{"compound": "tetragonal intermetallic NiAg2Cu4", "space_group": "I4mm, #107", "system": "-4.5% (001) biaxial strain", "method": "EAM (force field)", "strain energy E_s [meV/atom]": 11.59, "average in-plane stress (tensile positive) [GPa]": -3.664}
{"compound": "monoclinic Ge3S2Se2Sn", "space_group": "Pm, #6", "system": "(001) in-plane biaxial strain of +3%, no out-of-plane cell relaxation", "method": "PW91", "CBM effective mass [m0]": 0.30}
{"compound": "orthorhombic O4SiTe", "space_group": "Cmmm, #65", "method": "HSE06@PBE", "computed direct band gap [eV]": 1.884}
{"compound": "trigonal Ga5AlN6 (gallium aluminum nitride)", "space_group": "P31m, #157", "system": "[11-20] axis strained uniaxially by -2%", "method": "HSE06@PBE", "computed E_g [eV]": 3.30}
{"compound": "TiMoNi2Si2", "space_group": "Pmc21", "method": "PBE", "average volume per atom [Å³/atom]": 13.0}
{"compound": "monoclinic La2O7Si2", "space_group": "P2_1/m, #11", "method": "r2SCAN+D3(BJ)", "average volume per atom [Å³/atom]": 14.7, "measured": "La2O7Si2 (P-1): volume = 13.17 Å³/atom (diffraction)"}
{"compound": "InB2N3", "space_group": "P63/mcm", "method": "rev-vdW-DF2", "average volume per atom [Å³/atom]": 12.2}
{"compound": "trigonal C3Ge2Pb5", "space_group": "P3m1, #156", "system": "pressurized to 3 GPa", "method": "LDA", "density of states N(E) averaged over approximately E_F ± 0.2 eV [states/eV per atom]": 0.289}